{"formula": "TlMnAlF6", "sg": "P312", "case": "O atom occupying a F lattice site, 1 in 18", "xc": "r²SCAN", "net spin moment of the cell [μB]": 14, "largest spin moment on one atom [μB]": 4.424}
{"formula": "IrPd2Te6", "sg": "P-31m", "xc": "PBEsol", "bulk modulus [GPa]": 68}
{"formula": "Th2NBiO", "sg": "I-4m2", "case": "S atom occupying a N lattice site, 1 in 5", "xc": "r²SCAN+rVV10", "theoretical widest gap near the Fermi level [eV]": 0.656, "theoretical gap between filled and empty levels [eV]": 0.000}
{"formula": "cesium diiodobromide", "sg": "Pnma", "xc": "SevenNet-l3i5 (machine-learned potential)", "formation energy [eV per atom]": -1.06}
{"formula": "Cr3MnGa2", "sg": "P4mm", "case": "Ge atom occupying a Ga lattice site (next to 6 Cr, 4 Ga and 4 Mn), 1 in 8", "xc": "r²SCAN", "density of states within about 0.4 eV of the Fermi level [states/eV per atom]": 0.730}
{"formula": "TaTi2SnSe8", "sg": "P3m1", "case": "Bi atom occupying a Ti lattice site (site 2 of 2), 16.7% Bi", "xc": "rev-vdW-DF2", "density of states within about 0.4 eV of the Fermi level [states/eV per atom]": 0.366}
{"formula": "Ru2RhNi2Al5", "sg": "P4mm", "case": "neutral Ru vacancy (14-fold site), 40-atom cell, from the pure elements", "xc": "PBEsol", "formation energy [eV]": 1.44}
{"formula": "BaNi3P2", "sg": "C2/m", "xc": "r²SCAN+rVV10", "formation energy [eV per atom]": -0.75}
{"formula": "CdGa4P4S", "sg": "Cm", "xc": "PBEsol", "theoretical band gap [eV]": 1.45}
{"formula": "Ag4TeSe3S2", "sg": "Cm", "xc": "PBEsol", "formation energy [eV per atom]": -0.04}
{"formula": "indium(II) oxide", "sg": "I4/mmm", "case": "Pb atom occupying an In lattice site, 5.56% Pb", "xc": "r²SCAN+rVV10", "theoretical widest gap near the Fermi level [eV]": 0.698, "theoretical gap between filled and empty levels [eV]": 0.000}
{"formula": "RbScCr2O8", "sg": "C2/m", "case": "neutral H interstitial, 48-atom cell", "xc": "PBEsol", "net spin moment of the cell [μB]": 1, "largest spin moment on one atom [μB]": 0.576}
{"formula": "tetragonal CsAuBr3 perovskite", "sg": "I4/mmm", "xc": "r²SCAN", "lattice constant a [Å]": 7.794, "lattice constant c [Å]": 11.48, "density [g/cm³]": 5.425, "mean distance to the nearest neighbour [Å]": 2.762, "shortest distance between two atoms [Å]": 2.442, "experimental value": "a = 7.787 Å (tetragonal distorted perovskite, single crystal, 298 K, single-crystal X-ray diffraction)"}
{"formula": "AgFe2GaTe4", "sg": "I-42m", "case": "Cu atom occupying a Fe lattice site, 1 in 8", "xc": "HSE06", "theoretical widest gap near the Fermi level [eV]": 1.428, "theoretical gap between filled and empty levels [eV]": 0.000, "largest spin moment on one atom [μB]": 3.479}
{"formula": "MgHgZn3Te5", "sg": "Cm", "case": "neutral Zn vacancy (site 2 of 3), 30-atom cell", "xc": "r²SCAN", "theoretical gap between filled and empty levels [eV]": 0.000}
{"formula": "B3Si", "sg": "Imma", "case": "Cr substituting for B (site 2 of 4), 1 in 24", "xc": "PBEsol+DMFT", "largest lasting moment of a d shell in the paramagnet [μB]": 2.968, "largest instantaneous moment of a d shell [μB]": 3.252}
{"formula": "CdI2-type hafnium(IV) sulfide", "case": "nanosheet, 1 layer", "xc": "rev-vdW-DF2", "cleavage energy [J/m²]": 0.32}
{"formula": "CaCdI4", "sg": "C2/m", "case": "nanosheet, 2 layers", "xc": "rVV10", "ionization energy [eV]": 6.60}
{"formula": "BaPtPdAl2", "sg": "Cmme", "case": "Sr atom occupying a Ba lattice site, 1 in 6", "xc": "PBEsol", "density of states within about 0.4 eV of the Fermi level [states/eV per atom]": 0.576}
{"formula": "W6PtAl", "sg": "Pm-3", "xc": "r²SCAN", "formation energy [eV per atom]": -0.05}
{"formula": "(110)-oriented WAl surface", "sg": "P4/nmm", "case": "11.5 Å film", "xc": "r²SCAN", "surface energy [J/m²]": 2.11}
{"formula": "(10-11)-oriented MgNi6Ge6 surface", "sg": "P6/mmm", "case": "7.6 Å film", "xc": "PBEsol", "surface energy [J/m²]": 1.29}
{"formula": "TiVCoAl", "sg": "F-43m", "xc": "MACE-MPA-0+D3(BJ) (machine-learned potential)", "volume [Å³ per atom]": 12.8}
{"formula": "Ti2IrRh", "sg": "Cmcm", "case": "(001) surface, 4.3 Å film", "xc": "r²SCAN", "mean distance to the nearest neighbour [Å]": 2.454, "distance between the film's outermost nuclei [Å]": 2.215, "shortest distance between two atoms [Å]": 2.433}
{"formula": "Ta6InSn", "sg": "Pm-3", "xc": "r²SCAN", "remark": "doubtful: the cell and its end members may not have kept one structure", "energy of mixing from Ta3Sn and Ta3In in the Pm-3n structure [meV/atom]": 3.889}
{"formula": "(100)-oriented Ti4NO surface", "sg": "I41md", "case": "10.4 Å film", "xc": "PBEsol", "surface energy [J/m²]": 2.53}
{"formula": "(110)-oriented calcium silicon nitride surface", "sg": "I-42d", "case": "3.7 Å film", "xc": "HSEsol", "theoretical smallest direct gap [eV]": 3.291, "experimental value": "bulk CaSiN2 (orthorhombic, Pbca): optical gap = 4.16 eV (approximate value, diffuse reflection spectrum)"}
{"formula": "HfTaSb2", "sg": "P21", "xc": "r²SCAN", "transverse speed of sound in a polycrystal [km/s]": 2.347, "elastic Debye temperature [K]": 283.1}
{"formula": "α-diarsenic tritelluride", "case": "Rh atom occupying an As lattice site (3-fold site), 1 in 12", "xc": "PBEsol+DMFT", "largest lasting moment of a d shell in the paramagnet [μB]": 0.025, "largest instantaneous moment of a d shell [μB]": 1.108}
{"formula": "Li2PdBr6", "sg": "P-31m", "case": "neutral H interstitial, 27-atom cell, from the pure elements", "xc": "rVV10", "remark": "doubtful", "formation energy [eV]": 0.21}
{"formula": "Ti4VC2N3", "sg": "R3m", "case": "Sn atom occupying a Ti lattice site (site 1 of 4), 1 in 16", "xc": "HSE06", "substitution energy [eV]": 7.06}
{"formula": "(100)-oriented RuZn3 surface", "sg": "I4/mmm", "case": "9.3 Å film", "xc": "LDA", "work function [eV]": 4.26}